DFT results

the (001) Ge1 Si5 surface (P21/m) (9.5 Å film, hydrogen-capped) was studied in LDA, where its ionization energy equals 4.84 eV. A neutral S-on-Se antisite in Sc4SeS3 (Cmmm) (32-atom cell, from the pure elements) was studied in PET-OMAD-S (machine-learned potential), where its defect formation energy equals -0.62 eV. Within SevenNet-l3i5 (machine-learned potential), a neutral Y antisite on the In site in a sheet of I6 In1 Y1 (32-atom cell, from the pure elements) is found to have a defect formation energy of -3.81 eV. Within r²SCAN, a substitutional Pb impurity at the Bi site in a sheet of Bi1 Sb1 Sn1 Te4 (1 in 4) is found to have a lattice constant b of 7.609 Å, a height between the outermost atoms of 11.25 Å and a mean distance from the doped site to its 6 nearest neighbours of 3.223 Å. Within r²SCAN, the (11-20) Ni3 Ru5 surface (P-6m2) (4.0 Å film) is found to have a surface energy of 2.98 J/m2. Within HSE06, the (110) tetragonal germanium phosphide surface (10.0 Å film) is found to have a calculated band gap of 0.00 eV. As measured, bulk GeP (C2/m) has a band gap of 0.9 eV. The (010) surface of BiAlTe3 (P21/m) (12.4 Å film) was studied in HSE06, where its calculated band gap equals 1.71 eV. Within MACE-MPA-0 (machine-learned potential), Ag1 As1 O3 (C2/m) (remark: without LO-TO splitting) is found to have a top optical phonon of 667 cm-1. the (110) Cr1 Rh1 surface (P4/mmm) (5.5 Å film) was studied in BLYP, where its density of states within about 0.2 eV of the Fermi level equals 1.640 states/eV per atom, its spin polarisation near the Fermi level equals 42.81 % and its largest spin moment on one atom equals 3.093 μB. Within HSE06, the neutral Li interstitial in ordered InP0.875As0.125 (Pmmm) (32-atom cell) is found to have a density of states within about 0.4 eV of the Fermi level of 0.328 states/eV per atom. The neutral N self-interstitial in N4 Ti1 W3 (Imm2) (32-atom cell) was studied in optB88-vdW, where its density of states within about 0.4 eV of the Fermi level equals 0.350 states/eV per atom. The (001) surface of CsBeF3 (P212121) (19.4 Å film) was studied in PBEsol, where its surface energy equals 0.12 J/m2.